How well do first-principles methods describe HoIr (Pm-3m)?

### Volume
| source | value | notes |
|---|---|---|
| PBEsol | 18.97 Å³/atom | calculated |
| vdW-DF3-opt2 | 19.31 Å³/atom | calculated |
| HSE06 | 19.39 Å³/atom | calculated |
| r2SCAN+D3 | 19.14 Å³/atom | calculated |
| LDA | 18.46 Å³/atom | calculated |
| AM05 | 18.92 Å³/atom | calculated |
| PBE | 19.82 Å³/atom | calculated |
| MS2 | 18.96 Å³/atom | calculated |
| SCAN | 19.02 Å³/atom | calculated |
| revPBE | 20.16 Å³/atom | calculated |
| BEEF-vdW | 20.01 Å³/atom | calculated |
| PET-OMat (a learned potential that was trained on PBE), at its own relaxed structure and not DFT's | 19.82 Å³/atom | calculated |
| r2SCAN | 19.42 Å³/atom | calculated |
| OFR2 | 19.11 Å³/atom | calculated |
| expt. | 19.36 Å³/atom | diffraction |

### Formation energy
| source | value | notes |
|---|---|---|
| PBE | -0.836 eV/atom | calculated |
| r2SCAN | -0.973 eV/atom | calculated |
| optB88-vdW | -0.972 eV/atom | calculated |
| vdW-DF-cx | -0.867 eV/atom | calculated |
| PET-OMat (a learned potential that was trained on PBE), at its own relaxed structure and not DFT's | -0.856 eV/atom | calculated |
| r2SCAN0 | -1.101 eV/atom | calculated |
| rev-vdW-DF2 | -0.895 eV/atom | calculated |
| HSE06+D3 | -1.01 eV/atom | calculated |
| revTPSS | -0.765 eV/atom | calculated |
| LDA | -0.857 eV/atom | calculated |
| PBE+D3 | -0.84 eV/atom | calculated |
| HSE06 | -0.963 eV/atom | calculated |
| vdW-DF3-opt2 | -0.897 eV/atom | calculated |
| PBEsol | -0.817 eV/atom | calculated |
| expt. | -161 kJ/mol, or -0.836 eV/atom | formation enthalpy, 298 K, high temperature calorimetry |

### Lattice constant a
| source | value | notes |
|---|---|---|
| PBEsol | 3.36 Å | calculated |
| PBE+D3 | 3.372 Å | calculated |
| r2SCAN0 | 3.378 Å | calculated |
| LDA | 3.33 Å | calculated |
| HSE06 | 3.385 Å | calculated |
| r2SCAN | 3.387 Å | calculated |
| HSEsol | 3.353 Å | calculated |
| OFR2 | 3.368 Å | calculated |
| PBE | 3.41 Å | calculated |
| revPBE | 3.429 Å | calculated |
| SCAN | 3.363 Å | calculated |
| r2SCANh | 3.382 Å | calculated |
| rVV10 | 3.44 Å | calculated |
| BLYP | 3.464 Å | calculated |
| expt. | 3.383 Å | CsCl type |